Computed values

- Ta4Pt (space group C2/m, no. 12): DFT (r2SCAN) cell volume per atom 17.3 A^3/atom
- PbB2HfSe6 (space group R-3, no. 148): MACE-MPA-0 (machine-learned potential) cell volume per atom 25.8 A^3/atom
- Nb2Mo2V3CrC4 (space group I4mm, no. 107): DFT (PBEsol) cell volume per atom 11.4 A^3/atom
- Ti2GaSb3 (space group P-4m2, no. 115), on the lattice of Zr2GaSb3: DFT (r2SCAN) lowest q = 0 optical phonon frequency ν_opt (minus sign if imaginary) 55.92 cm-1
- cubic gallium(III) nitride, +1.5% shear strain between [110] and [001]: PBEsol+D3(BJ) static dielectric constant κ 10.3; vs experiment: unstrained GaN (zincblende, F-43m): static permittivity = 9.4 (300 K)
- SnSi3GeO9 (space group C2): DFT (r2SCAN) (remark: doubtful) hole effective mass mh* harmonically averaged over directions 4.321 m0
- VNi2Al2Ga (space group I4/mmm, no. 139): DFT (PBEsol) bulk modulus 169 GPa
- zinc-blende InSb (space group F-43m): DFT (PBEsol) cell volume per atom 34.6 A^3/atom; vs experiment: volume = 34.12 Å³/atom (diffraction)
- LaPdGa2Si (space group I4mm, no. 107): r2SCAN+SOC formation energy per atom -0.80 eV atom⁻¹
- ZrAgIn2 (space group P4/mmm): rev-vdW-DF2 (remark: without LO-TO splitting) maximum zone-center phonon frequency (no LO-TO splitting) 191 cm-1
- LiBiH6 (space group P312): DFT (PBEsol) (remark: without LO-TO splitting) maximum zone-center phonon frequency (no LO-TO splitting) 1425 cm-1
- GeS2 (germanium(IV) sulfide) (space group I-42d, no. 122), +1.2% biaxial strain in the (110) plane: DFT (PBEsol) cell volume per atom 23.8 A^3/atom; vs experiment: unstrained GeS2 (I-42d): volume = 22.88 Å³/atom (diffraction)
- CdZn3SSe3 (space group Cm, no. 8): DFT (PBEsol) hole effective mass mh* harmonically averaged over directions 0.242 m0, Hill shear modulus 25.38 GPa, Hill-averaged Young's modulus 67.24 GPa, Poisson's ratio (Voigt–Reuss–Hill average) 0.325, longitudinal acoustic velocity (polycrystalline average) 4.316 km s⁻¹
- CsSbCl6 (cesium hexachloroantimonate(V)) (space group R-3, no. 148), -1.2% biaxial strain in the (0001) plane: DFT (r2SCAN) cell length a 9.623 Å, lattice constant c 9.038 Å, ρ_calc 3.212 g/cm³, avg. NN distance rNN 2.554 Å, min. Cl–1NN distance 2.394 Å, maximum first-shell Cl–neighbour separation r_max 2.394 Å
- LaGaSeS (space group Pm): hybrid DFT (HSE06) cell volume per atom 23.7 A^3/atom
- Ti2MoAl (space group P4/mmm, no. 123): hybrid DFT (HSE06) (remark: without LO-TO splitting) maximum zone-center phonon frequency (no LO-TO splitting) 321 cm-1